Task: estimate the r2SCAN meta-GGA result for Ru9Zn7Sb8 in Fm-3m.
Answer: volume 18 Å³/atom
In the lab, Ru9Zn7Sb8 (Fm-3m) shows a volume of 17.58 Å³/atom (293 K, diffraction).

Q: What does r²SCAN+rVV10 give for Pd(SeO3)2 in P21/c?
A: The volume is 13 Å³/atom.

Task: estimate the r2SCAN meta-GGA result for Fe5Al6 in Immm.
Answer: volume 13 Å³/atom

Task: estimate the r2SCAN meta-GGA result for NbPd3 in Pmmn.
Answer: volume 15 Å³/atom
When NbPd3 (I4/mmm) is measured, the volume is 14.90 Å³/atom (diffraction).

Q: What does r2SCAN meta-GGA give for KTiRu2O6 in Cmcm?
A: The volume is 14 Å³/atom.

Q: What does r2SCAN meta-GGA give for CoBeSi in Pnma?
A: The volume is 11 Å³/atom.

Q: What does r2SCAN meta-GGA give for ScAl3N4 in Cm?
A: The volume is 11 Å³/atom.

Task: estimate the r²SCAN+rVV10 result for B3 aluminum phosphide.
Answer: volume 20 Å³/atom

Task: estimate the r2SCAN meta-GGA result for Pt3Cd7 in Imm2.
Answer: volume 22 Å³/atom

Task: estimate the r2SCAN meta-GGA result for Ti5B2O3 in Cmmm.
Answer: volume 10 Å³/atom

Q: What does r2SCAN meta-GGA give for VCoRuGa in F-43m?
A: The volume is 13 Å³/atom.

Q: What does r2SCAN meta-GGA give for Mo3IrZn in Cmmm?
A: The volume is 15 Å³/atom.

Q: What does r2SCAN meta-GGA give for Ta6Ir2Pt5Sn7 in P1?
A: The volume is 21 Å³/atom.

Q: What does r2SCAN meta-GGA give for SrCa(O2)2 in C2?
A: The volume is 13 Å³/atom.

Q: What does r2SCAN meta-GGA give for Re5CN in P-6m2?
A: The volume is 12 Å³/atom.

Task: estimate the r2SCAN meta-GGA result for NaCu2Ta4O12 in P-4m2.
Answer: volume 11 Å³/atom

Q: What does HSE06 hybrid DFT give for Zn2Sn2As3N in C2?
A: The volume is 22 Å³/atom.

Q: What does r2SCAN meta-GGA give for Ca2Zr3Ge4 in Pnma?
A: The volume is 22 Å³/atom.

Q: What does r2SCAN meta-GGA give for Ti2Ta5Mo2Hg2B16 in R-3m?
A: The volume is 10 Å³/atom.

Task: estimate the r2SCAN meta-GGA result for Mo7TcGe8Si8 in I4mm.
Answer: volume 14 Å³/atom

Task: estimate the r2SCAN meta-GGA result for Ba4Y2Cu7O14 in Cmmm.
Answer: volume 14 Å³/atom

Q: What does HSEsol give for Ba2MgS3 in Pnma?
A: The volume is 27 Å³/atom.

Q: What does r2SCAN meta-GGA give for NiTiO3 (nickel titanate) in Imm2?
A: The volume is 10 Å³/atom.
Experimentally, NiTiO3 (R-3) has a volume of 10.08 Å³/atom (diffraction).

Q: What does r²SCAN+rVV10 give for Os2TiSn in Fm-3m?
A: The volume is 15 Å³/atom.